First-principles data

PBEsol gives ordered Ge₀.₆₂₅Si₀.₃₇₅ (space group No. 6) a volume of 21.6 Å³ per atom. PET-MAD-S 1.6 (machine-learned potential) gives Sn2Te5 (space group C2/m) a volume of 36.5 Å³ per atom. optPBE-vdW gives AgHg₂GaSe₄ (space group No. 121) a volume of 28.6 Å³ per atom. r2SCAN predicts that Sr₄Bi₂O (space group No. 139) has a volume of 31.6 Å³ per atom. PBEsol predicts that double perovskite Sr₂AlNbO₆ ((110) in-plane biaxial strain of -1%) has a volume of 11.5 Å³ per atom. MACE-MPA-0 (machine-learned potential) predicts that MgCu2SnS4 (space group I-42m) has a volume of 21.1 Å³ per atom. PET-OMat-S (machine-learned potential) gives hexagonal PdTe (uniaxially strained by -2.25% along [0001]) a volume of 21.9 Å³ per atom. Measurements on unstrained PdTe (P63/mmc) find a volume of 21.17 Å³/atom (diffraction). r2SCAN gives Li2ZnBr4 (space group P-42m) a volume of 27.3 Å³ per atom. In experiments on Li2ZnBr4 (Pnma), the volume is 24.79 Å³/atom (diffraction). PET-MAD-S 1.6 (machine-learned potential) predicts that In₂AlGaP₂Sb₂ (space group No. 8) ((010) in-plane biaxial strain of -2.4%) has a volume of 26.3 Å³ per atom. MACE-MPA-0 (machine-learned potential) predicts that Sc₂ZrCo₃ (space group No. 123) has a volume of 15.7 Å³ per atom. SevenNet-l3i5 (machine-learned potential) gives Au₂HPS₄ (space group No. 1) a volume of 29.1 Å³ per atom. BEEF-vdW gives CuHg₂InSe₄ (space group No. 82) ((001) in-plane biaxial strain of +1%) a volume of 29.0 Å³ per atom. optB88-vdW predicts that BaNiF₆ (space group No. 166) (uniaxially strained by -1% along [11̄00]) has a volume of 13.6 Å³ per atom. PBEsol predicts that LaGe₅ (space group No. 71) ((100) in-plane biaxial strain of +0.75%) has a volume of 20.7 Å³ per atom. BLYP predicts that Ba2ZnWO6 (space group Fm-3m) (+1.2% biaxial strain in the (110) plane) has a volume of 14.7 Å³ per atom. In the lab, unstrained Ba2ZnWO6 (Fm-3m) shows a volume of 13.37 Å³/atom (diffraction). PBEsol gives Pt₂CuAl (space group No. 225) a volume of 13.6 Å³ per atom. PBEsol gives HgMg₃STe₃ (space group No. 38) a volume of 30.8 Å³ per atom. MACE-MPA-0 (machine-learned potential) gives MgScIrGe (space group No. 216) a volume of 16.3 Å³ per atom. PET-OMat-S (machine-learned potential) predicts that chalcopyrite CdSiAs₂ has a volume of 24.8 Å³ per atom. HSE12s gives LiAu₂SbS₄ (space group No. 82) a volume of 22.9 Å³ per atom. LDA gives AlSb (space group No. 194) ((0001) in-plane biaxial strain of +1%) a volume of 22.9 Å³ per atom. Experiment gives unstrained AlSb (F-43m) a volume of 28.86 Å³/atom (diffraction). PBEsol predicts that Co₂PdSi₂ (space group No. 127) has a volume of 11.5 Å³ per atom. HSE06 gives ZnWO₄ (space group No. 88) a volume of 11.7 Å³ per atom. In the lab, ZnWO4 (P2/c) shows a volume of 11.03 Å³/atom (diffraction). SevenNet-0 (machine-learned potential) gives K₃RbMgAs₂ (space group No. 160) a volume of 40.8 Å³ per atom. r2SCAN predicts that ordered BaGe₁.₅Si₀.₅ (space group No. 187) has a volume of 27.7 Å³ per atom. PET-OMAD-S (machine-learned potential) gives C40 CrSi₂ a volume of 11.6 Å³ per atom. In the lab, it shows a volume of 12.02 Å³/atom (diffraction). MS1 gives BaSrPdAg (space group No. 38) ((001) in-plane biaxial strain of +1%) a volume of 32.1 Å³ per atom. LDA predicts that Ti₃Ga (space group No. 139) has a volume of 15.2 Å³ per atom. In the lab, Ti3Ga (P63/mmc) shows a volume of 16.54 Å³/atom (diffraction). vdW-DF3-opt1 predicts that Ti₂CuPdGa₂ (space group No. 187) has a volume of 14.5 Å³ per atom. mBEEF gives Ba2GeO4 (space group Ama2) a volume of 18.2 Å³ per atom. PBEsol gives Sr₅BaO₆ (space group No. 12) a volume of 17.4 Å³ per atom. optB88-vdW gives BaHOI (space group P63mc) a volume of 26.3 Å³ per atom.